Computed values

La2Au4GaSb (space group R-3m), -1.2% biaxial strain in the (10-10) plane by PET-MAD-S 1.6 (machine-learned potential) -> cell volume per atom 23.8 Å3/atom
InSrN (space group P4_2/mmc, no. 131) by PET-MAD-S 1.6 (machine-learned potential) -> cell volume per atom 21.5 Å3/atom
In3Ag5O4 (space group C2/m, no. 12), at 2 GPa by PBE -> cell volume per atom 19.5 Å3/atom
CaSO4 (space group F-43m, no. 216) by PBEsol+D3 -> cell volume per atom 25.2 Å3/atom [expt.: CaSO4 (Cmcm): volume = 12.73 Å³/atom (diffraction)]
Sn7Si3 (space group Imm2), +1% biaxial strain in the (001) plane by PET-OMAD-S (machine-learned potential) -> cell volume per atom 24.1 Å3/atom
SnZrSe4 (space group I-4, no. 82), +1% biaxial strain in the (001) plane by PBE -> cell volume per atom 34.9 Å3/atom
PbSnSSe (space group P4/mmm, no. 123) by r2SCAN -> cell volume per atom 27.1 Å3/atom
Y2ScIn3N6 (space group C2) by PET-MAD-S 1.6 (machine-learned potential) -> cell volume per atom 13.0 Å3/atom